Computed values

Experiment gives unstrained ScVO4 (I41/a) a highest zone-centre phonon of 826.1 cm⁻¹ (powder, Raman). DFT-PBEsol gives scheelite scandium vanadate (biaxially strained by +1.5% in the (001) plane) (remark: without LO-TO splitting) a highest phonon wavenumber at q = 0 (without LO–TO splitting) of 808 cm-1.

MACE-MPA-0+D3(BJ) (machine-learned potential) gives HfNI (hafnium nitride iodide) (P4/nmm, tetragonal) (remark: without LO-TO splitting) a highest phonon wavenumber at q = 0 (without LO–TO splitting) of 619 cm-1.

DFT-r2SCAN gives Cu2Ti3 (I4/mmm, tetragonal) (external pressure of 8 GPa) (remark: without LO-TO splitting) a highest phonon wavenumber at q = 0 (without LO–TO splitting) of 321 cm-1.

r2SCAN+rVV10 predicts that NaSnBr3 (sodium tin bromide) (Cmc21, orthorhombic) (biaxially strained by +1% in the (010) plane) (remark: without LO-TO splitting) has a highest phonon wavenumber at q = 0 (without LO–TO splitting) of 189 cm-1.

DFT-PBEsol gives BaMg2As2O8 (R-3) (remark: without LO-TO splitting) a highest phonon wavenumber at q = 0 (without LO–TO splitting) of 882 cm-1.

AM05 predicts that ordered AlAs0.5Sb0.5 (P4/nmm, tetragonal) (remark: without LO-TO splitting) has a highest phonon wavenumber at q = 0 (without LO–TO splitting) of 276 cm-1.

DFT-PBEsol predicts that BeCa3N2O (P4/mmm, tetragonal) (remark: without LO-TO splitting) has a highest phonon wavenumber at q = 0 (without LO–TO splitting) of 1227 cm-1.

HISS predicts that Ga2V2Y (I4/mmm, tetragonal) (remark: without LO-TO splitting) has a highest phonon wavenumber at q = 0 (without LO–TO splitting) of 284 cm-1.

DFT-r2SCAN predicts that S2Sc3 (R-3m, rhombohedral) (remark: without LO-TO splitting) has a highest phonon wavenumber at q = 0 (without LO–TO splitting) of 334 cm-1.

DFT-PBEsol gives CdCsO4RbZn2 (Cm, monoclinic) (remark: without LO-TO splitting) a highest phonon wavenumber at q = 0 (without LO–TO splitting) of 465 cm-1.

r2SCAN+D3(BJ) predicts that AlSeH (P1) (remark: doubtful: the differences between the cells may be largely numerical noise or rounding; without LO-TO splitting) has a highest phonon wavenumber at q = 0 (without LO–TO splitting) of 4363 cm-1.

Stillinger-Weber (force field) predicts that ordered Cd0.8Hg0.2S0.2Se0.8 (R3m, rhombohedral) (biaxially strained by +1.6% in the (0001) plane) (remark: without LO-TO splitting) has a highest phonon wavenumber at q = 0 (without LO–TO splitting) of 350 cm-1.

DFT-PBEsol predicts that Be4InIr (F-43m, cubic) (remark: without LO-TO splitting) has a highest phonon wavenumber at q = 0 (without LO–TO splitting) of 670 cm-1.

r2SCAN+rVV10 predicts that MoTe4V (P-6m2, hexagonal) (-3% [1-100] uniaxial strain) (remark: without LO-TO splitting) has a highest phonon wavenumber at q = 0 (without LO–TO splitting) of 310 cm-1.

DFT-r2SCAN gives CdCu2S2Se2Ti (Fmm2, orthorhombic) (remark: without LO-TO splitting) a highest phonon wavenumber at q = 0 (without LO–TO splitting) of 397 cm-1.

DFT-r2SCAN predicts that CuLuSe2 (P3m1, trigonal) (at the lattice parameters of CuGaSe2) (remark: without LO-TO splitting) has a highest phonon wavenumber at q = 0 (without LO–TO splitting) of 240 cm-1.

r2SCAN+rVV10 predicts that CuSn3O4 (Amm2) (remark: without LO-TO splitting) has a highest phonon wavenumber at q = 0 (without LO–TO splitting) of 552 cm-1.

In experiments on CoSi (B20 cubic, P213), the highest zone-centre phonon is 423.4 cm⁻¹ (single crystal, 40 K, inelastic neutron scattering). DFT (LDA) gives CsCl-type cobalt monosilicide (Pm-3m, cubic) (remark: without LO-TO splitting) a highest phonon wavenumber at q = 0 (without LO–TO splitting) of 284 cm-1.

DFT-HSE06 predicts that Ti3ReNi2 (P4/mmm) (-3% uniaxial strain along [100]) (remark: without LO-TO splitting) has a highest phonon wavenumber at q = 0 (without LO–TO splitting) of 325 cm-1.

DFT-PBEsol predicts that CoGeMnZr (F-43m, cubic) (biaxially strained by +3% in the (001) plane) (remark: without LO-TO splitting) has a highest phonon wavenumber at q = 0 (without LO–TO splitting) of 246 cm-1.

DFT-PBEsol predicts that V3RuN (Pm-3m) (remark: without LO-TO splitting) has a highest phonon wavenumber at q = 0 (without LO–TO splitting) of 747 cm-1.

DFT-PBEsol predicts that La2PdCuZn4 (Amm2) (remark: without LO-TO splitting) has a highest phonon wavenumber at q = 0 (without LO–TO splitting) of 180 cm-1.

HSE06+D3(BJ) predicts that Al4Te4BrClI2 (P1) (remark: without LO-TO splitting) has a highest phonon wavenumber at q = 0 (without LO–TO splitting) of 522 cm-1.

In the lab, InN (F-43m) shows a highest zone-centre phonon of 457 cm⁻¹ (film, Raman scattering). DFT-r2SCAN gives wurtzite InN (P63mc) (remark: without LO-TO splitting) a highest phonon wavenumber at q = 0 (without LO–TO splitting) of 573 cm-1.

PET-OMat-S (machine-learned potential) predicts that NbZn3Zr4 (P4/mmm, tetragonal) (remark: without LO-TO splitting) has a highest phonon wavenumber at q = 0 (without LO–TO splitting) of 208 cm-1.

MACE-MPA-0 (machine-learned potential) gives BeCdTe4Zn2 (P-42m, tetragonal) (remark: without LO-TO splitting) a highest phonon wavenumber at q = 0 (without LO–TO splitting) of 417 cm-1.

r2SCAN+D3(BJ) gives C6H4ClNO2 (P1, triclinic) (external pressure of 4 GPa) (remark: without LO-TO splitting) a highest phonon wavenumber at q = 0 (without LO–TO splitting) of 3249 cm-1.

rVV10 predicts that C2F6S (P21/m, monoclinic) (remark: without LO-TO splitting) has a highest phonon wavenumber at q = 0 (without LO–TO splitting) of 1728 cm-1.

PET-OMAD-S (machine-learned potential) predicts that Al5As2Sb3 (R-3m) (remark: without LO-TO splitting) has a highest phonon wavenumber at q = 0 (without LO–TO splitting) of 274 cm-1.

MACE-MPA-0 (machine-learned potential) predicts that ZnTeO4 (P2/c) (+3.6% biaxial strain in the (010) plane) (remark: without LO-TO splitting) has a highest phonon wavenumber at q = 0 (without LO–TO splitting) of 661 cm-1.

DFT-r2SCAN gives C3Ga4 (R-3m, rhombohedral) (biaxially strained by -0.8% in the (0001) plane) (remark: without LO-TO splitting) a highest phonon wavenumber at q = 0 (without LO–TO splitting) of 682 cm-1.

DFT-r2SCAN gives Al3VW2 (P4/mmm, tetragonal) (remark: without LO-TO splitting) a highest phonon wavenumber at q = 0 (without LO–TO splitting) of 363 cm-1.